DFT results

Q: What does PBEsol give for tetragonal TiNbCN (P4/mmm)?
A: The bulk modulus K is 308 GPa.

Q: What does mBJ give for hexagonal RbAu (P-6m2) (lattice parameters set to CsAu values)?
A: The theoretical band gap is 2.46 eV.

Task: estimate the HSE06 result for monoclinic BaCa2Sr3F6 (C2/m).
Answer: D(E) averaged from about 0.4 eV below to about 0.4 eV above E_F 0.345 states/eV per atom and BaSrF2–CaSrF2 mixing energy (R-3m endmembers as reference) 13.12 meV atom⁻¹

Q: What does HSE06 give for rhombohedral NbCr2C2 (R-3m)?
A: The heat of formation is 0.27 eV atom⁻¹.

Q: What does PBEsol give for rhombohedral CsSnBr3 (R-3c)?
A: The average volume per atom is 37.9 A^3/atom.

Q: What does PET-OMat-S (machine-learned potential) give for tetragonal CsRbCa2Sb2 (P4mm)?
A: The softest optical mode frequency at q = 0 (negative if unstable) is 44.10 cm⁻¹.

Task: estimate the PBEsol result for orthorhombic SnS (Pnma) (under uniaxial strain of +2.4% in the [001] direction, other dimensions fixed).
Answer: mean nearest-neighbour (NN) spacing 2.634 Å, min. S–1NN distance 2.634 Å and maximum first-shell bond length around sulfur 2.667 Å

Q: What does HISS give for D022 NbAl3?
A: The average volume per atom is 15.6 A^3/atom.

Q: What does HSE06 give for monoclinic Sc4NbTe4 (C2/m) (lattice parameters set to Sc4SbTe4 values)?
A: The theoretical band gap is 0.00 eV.

Task: estimate the PET-OMAD-S (machine-learned potential) result for Ga5AlP2Sb4 (P3m1).
Answer: bulk modulus K 56 GPa

Q: What does MACE-MPA-0 (machine-learned potential) give for trigonal Mg3Mn2HgSe6 (P3m1) (remark: not the ground state)?
A: The softest optical mode frequency at q = 0 (negative if unstable) is 20.79 cm⁻¹.

Task: estimate the HLE16 result for monoclinic PS (C2/c) (under 2 GPa).
Answer: theoretical band gap 2.32 eV

Task: estimate the PBEsol result for Ti4PtCu (P4/mmm) (on the lattice of Ti4PtAg) (remark: without LO-TO splitting).
Answer: highest-frequency Γ mode without LO–TO splitting 288 cm⁻¹

Task: estimate the PBEsol result for NaLi2LaP2 (P-3m1).
Answer: theoretical lowest direct bandgap 1.065 eV

Task: estimate the RPA@r2SCAN result for tetragonal AgCuAl (I4mm) (remark: doubtful: it includes the strain energy of another functional's geometry).
Answer: heat of formation -0.09 eV atom⁻¹

Q: What does B3PW91 give for cubic TaRuAs (F-43m)?
A: The theoretical band gap is 1.70 eV.

Task: estimate the PET-OMAD-S (machine-learned potential) result for monoclinic VTiGe4 (C2/m).
Answer: Voigt–Reuss–Hill shear modulus 70.38 GPa, E_Hill 177.6 GPa, polycrystalline Poisson's ratio ν (Hill average) 0.262, v_L (polycrystal) 5.507 km s⁻¹, polycrystalline transverse sound velocity 3.128 km s⁻¹ and Debye temperature from elastic wave velocities 420.0 K

Task: estimate the HSE06 result for tetragonal CdHgS2 (I-42d) ((100) plane strained biaxially by +1.5%, remaining dimensions unchanged).
Answer: mean nearest-neighbour (NN) spacing 2.578 Å, min. S–1NN distance 2.574 Å and maximum first-shell bond length around sulfur 2.590 Å

Q: What does HSE06 give for tetragonal NbCuZn2 (P4/mmm)?
A: The average volume per atom is 14.5 A^3/atom.

Task: estimate the HSE06 result for tetragonal Nb3V3C5N (P4/mmm).
Answer: heat of formation -0.61 eV atom⁻¹

Q: What does GW (G₀W₀@r2SCAN) give for tetragonal CsLiI2 (P4/nmm) (ε_[001] = -1.5%, uniaxial)?
A: The theoretical band gap is 5.76 eV.

Q: What does r2SCAN give for orthorhombic Hg4Se3S (Amm2)?
A: The ρ is 7.377 g cm⁻³, the mean nearest-neighbour (NN) spacing is 2.605 Å, the cell parameter a is 4.339 Å, the b-axis lattice constant is 10.63 Å, the length of lattice vector c is 10.45 Å and the S–neighbour distance averaged over the 4 closest atoms is 2.595 Å.

Q: What does r2SCAN+D4 give for rhombohedral CaZn4S4Se (R3m)?
A: The theoretical band gap is 1.99 eV.

Q: What does r2SCAN give for monoclinic Mg2Pt (C2/c)?
A: The ⟨d_NN⟩ (Pt site, 10-fold coordination) is 2.827 Å.

Experimentally, unstrained AgGaS2 (I-42d) has a highest zone-centre phonon of 368.3 cm⁻¹ (E(TO) mode).
Q: What does HSE06 give for chalcopyrite AgGaS2 (I-42d) (+1.5% uniaxial strain along [001], other dimensions held) (remark: without LO-TO splitting)?
A: The highest-frequency Γ mode without LO–TO splitting is 355 cm⁻¹.

Q: What does mBJ give for orthorhombic InGaPSb (Pmm2) (+3% (100) biaxial strain)?
A: The theoretical band gap is 0.00 eV.

Q: What does HSE06+BSE give for monoclinic Ba2MgB2O6 (C2/m) (lattice parameters set to Sr2MgB2O6 values)?
A: The E_B of the lowest-lying direct exciton is 1.006 eV and the n(589 nm) with excitonic effects is 1.944.

Task: estimate the r2SCAN result for tetragonal RbMg4P3 (P4/mmm).
Answer: average volume per atom 24.3 A^3/atom

Task: estimate the HSE12 result for rhombohedral ThOsH6 (R-3m) (+3% (10-10) biaxial strain).
Answer: theoretical lowest direct bandgap 3.960 eV

Q: What does PBEsol give for triclinic KNaTeBrCl5 (P1)?
A: The heat of formation is -1.23 eV atom⁻¹.

Task: estimate the HSE06 result for tetragonal K3O4F (I4/mmm).
Answer: softest optical mode frequency at q = 0 (negative if unstable) 39.35 cm⁻¹

Task: estimate the PBEsol result for rhombohedral TiPdS2 (R-3m).
Answer: average volume per atom 17.2 A^3/atom